Simulation summary

We ran revPBE+D3 on Al2PAs (P-4m2) (+1.5% shear strain between [001] and [110]) and found that its calculated Eg is 1.52 eV. When ordered Ga₀.₇₅Al₀.₂₅N (P3m1) (at 20 GPa) is calculated with DFT (PBEsol), the average volume per atom is 10.2 Å3/atom. When Pt2Pd3Ge2Si3 (P3m1) is calculated with TPSS, the mean density of states in a window of roughly ±0.2 eV centred on EF is 0.376 states/eV per atom. We ran rev-vdW-DF2 on O2 Pb1 Sn1 (Cmc2₁) (+1.5% biaxial strain in the (001) plane) and found that its electron effective mass m* is 0.29 m_0. When Hf1 O8 Ti2 Zr1 (Pm) is calculated with PBE+U, the calculated lowest direct band-gap energy E_dir is 3.675 eV. We ran MACE-MPA-0 (machine-learned potential) on InP (I4/mcm) (remark: without LO-TO splitting) and found that its highest Γ-point phonon frequency is 245 cm-1. Measurements on InP (zinc blende (B3), F-43m) find a highest zone-centre phonon of 306.9 cm⁻¹ (confocal micro-Raman). We ran DFT (r2SCAN) on hexagonal barium metatitanate (P6₃/mmc) (+1% uniaxial strain along [1-100]) and found that its E(ε) − E(0) is 0.964 meV per atom and its σ (uniaxial, tension positive) is 2.315 GPa. When a sheet of Al2BN3 is calculated with PBE+D3, the conduction band minimum below the vacuum level is 1.61 eV. We ran DFT (PBEsol) on Mn1 Ni2 P2 Sc1 (Pmn2₁) (+3% biaxial strain in the (001) plane, other dimensions held) and found that its mean density of states in a window of roughly ±0.4 eV centred on EF is 0.535 states/eV per atom, its spin polarization near EF is 8.13 %, its largest single-site spin moment (m_max) is 3.361 Bohr magnetons, its E(ε) − E(0) is 19.23 meV per atom and its average of the two in-plane principal stresses (tension taken as positive) is 7.992 GPa. We ran DFT (PBEsol) on niobium(IV) oxide (I4₁/amd) and found that its mean density of states in a window of roughly ±0.2 eV centred on EF is 0.246 states/eV per atom and its E − E(C2/m) is -15.90 meV per atom. When Cd1 Cu2 O4 Sn1 (P312) (+1% biaxial strain in the (10-10) plane) is calculated with MACE-MPA-0 (machine-learned potential), the E(ε) − E(0) is 1.810 meV per atom and the average of the two in-plane principal stresses (tension taken as positive) is 1.984 GPa. We ran PET-OMAD-S+D3(BJ) (machine-learned potential) on Al1 Ga1 In1 N3 (Cm) and found that its incompressibility is 174 GPa. We ran AM05 on L12 Ni₃Ge (Pm3̄m) (at 8 GPa) (remark: without LO-TO splitting) and found that its highest Γ-point phonon frequency is 348 cm-1. We ran DFT-LDA on Ca1 Co2 O4 (Cmcm) and found that its mass per unit volume is 5.838 g cm⁻³, its avg. NN distance rNN is 1.921 Å, its cell parameter a is 2.897 Å, its lattice parameter b is 9.328 Å, its length of lattice vector c is 9.345 Å and its d_min(Co–any atom) is 1.834 Å. We ran DFT (PBEsol) on C15 TaV₂ (Fd3̄m) (+2% uniaxial strain along [001]) and found that its average volume per atom is 14.7 Å3/atom. Experimentally, unstrained TaV2 (Fd-3m) has a volume of 15.29 Å³/atom (diffraction). When aluminum(III) oxide (R3m) (at 7.5 GPa) is calculated with rigid-ion Morse (force field), the average volume per atom is 8.5 Å3/atom. Experiment gives Al2O3 (R-3c) at ambient pressure a volume of 8.50 Å³/atom (diffraction). When C3 Si1 (R3m) (+1.5% biaxial strain in the (0001) plane, other dimensions held) is calculated with PBE0@PBE, the calculated Eg is 3.18 eV. When zinc-blende magnesium selenide is calculated with HSE06@PBE, the calculated lowest direct band-gap energy E_dir is 3.550 eV. In experiments on it, the band gap is 4.0 eV (zincblende). When Al1 In5 P6 (P3m1) is calculated with HSE06+D3(BJ), the calculated Eg is 1.52 eV. When Pt2 S7 Se1 Sn2 (Cm) (-1.5% uniaxial strain along [100]) is calculated with SevenNet-l3i5+D3(BJ) (machine-learned potential), the average volume per atom is 20.3 Å3/atom. We ran DFT (PBE) on Bi1 Li1 O6 Ti2 (P4/mmm) (on the lattice of LiBiHf2O6) and found that its avg. NN distance rNN is 2.209 Å and its Ti-site bond length averaged over the 6 nearest neighbours is 2.061 Å. We ran DFT (r2SCAN) on Cd2AgZn (Fm-3m) (remark: without LO-TO splitting) and found that its highest Γ-point phonon frequency is 128 cm-1. When Cd2 Mg1 Te4 Zn1 (Pm) is calculated with PBE0@PBE, the calculated Eg is 2.46 eV. We ran DFT (PBE) on Mg3HgSTe3 (Pmm2) (-0.5% uniaxial strain along [100]) and found that its electron effective mass m* is 0.16 m_0.